orthorhombic TaW2MoS8 [#25], uniaxial strain ε = +0.8% along [100]; GFN1-xTB (tight binding); theoretical bandgap 0.0 eV
Bi5Sb3Se12 [Pm], +5.4% shear strain between [100] and [010]; PBE+D3(BJ); E_strain 6.688 meV atom⁻¹; τ_shear 1.449 GPa
BaMg2P2 [P-3m1], -1.2% biaxial strain in the (10-10) plane; AM05; E_strain 2.501 meV atom⁻¹; average in-plane stress (σxx + σyy)/2 (tensile > 0) -1.428 GPa
wurtzite InAs [P63mc], at 1 GPa; GGA-PBE; cell volume per atom 29 Å³/atom [measured: InAs (F-43m) at ambient pressure: volume = 27.79 Å³/atom (diffraction)]
orthorhombic GeMoCSn [#25]; LAK (remark: doubtful: it includes the strain energy of another functional's geometry); ΔHf 0.7 eV atom⁻¹
tetragonal ordered Zn0.5Hg0.5S [#115]; PBE+D4; theoretical bandgap 0.5 eV
monoclinic Au2InGaO4 [#12], uniaxial strain ε = -3% along [001]; GGA-PBEsol; D(E) averaged from about 0.2 eV below to about 0.2 eV above EF 0.125 states/eV per atom; E_strain 6.121 meV atom⁻¹; uniaxial stress (tension positive) -4.746 GPa
weberite-type Y3TaO7 [#20], uniaxial strain ε = +1% along [010]; GGA-PBEsol; a-axis length 7.445 Å; b-axis length 10.54 Å; lattice constant c 7.379 Å; ρ_calc 6.418 g/cm3; mean NN distance 2.091 Å; shortest center-to-vertex distance in the Ta coordination polyhedron 1.931 Å [measured: Y3TaO7 (C2221): a = 7.424, b = 10.476, c = 7.452 Å (diffraction, on the paper's own axes)]